DFT results

Crystal  Space group  Case  Functional  Remark  Result  measured
2H-tantalum(IV) sulfide  No. 194  freestanding sheet, 4 layers  PBE+D3(BJ)  -  E_vac − EF 5.9 eV  TaS2 (P63/mmc): work function = 5.6 eV
ordered In₀.₅Ga₀.₅S₀.₂₅Se₀.₇₅  No. 8  freestanding sheet, 2 layers  PBE+D3(BJ)  doubtful  EA 4.7 eV  -
TaNbCN  R3m  (11-20) surface, 9.4 Å film  DFT (PBE)  -  N(E) within ~0.2 eV of EF 0.446 states/eV per atom  -
Nb₃V(100) surface  No. 51  9.6 Å film  DFT (PBEsol)  -  ⟨dNN⟩ 2.622 Å; geometric slab thickness excluding atomic radii 7.855 Å; minimum atomic pair distance r_min 2.410 Å  -
Sn₃S₅Se  No. 146  freestanding sheet, 2 layers  HSE06@PBE  -  calculated bandgap energy 2.0 eV  -
MoSSe  No. 164  freestanding sheet, 3 layers  PBE+D3(BJ)  doubtful  EA 3.9 eV  -
yttrium nickelate  No. 62  neutral yttrium monovacancy (V(Y)), 40-atom cell  DFT (PBE)  -  average outward relaxation of the first-neighbor shell around the defect 0.130 Å; maximum displacement of a host atom from its unrelaxed position 0.213 Å  -
zinc-blende GaP  F-43m  (110) surface, 3.8 Å film  hybrid DFT (HSE06)  -  calculated bandgap energy 2.6 eV  bulk GaP (cubic, F-43m): band gap = 2.26 eV (300 K)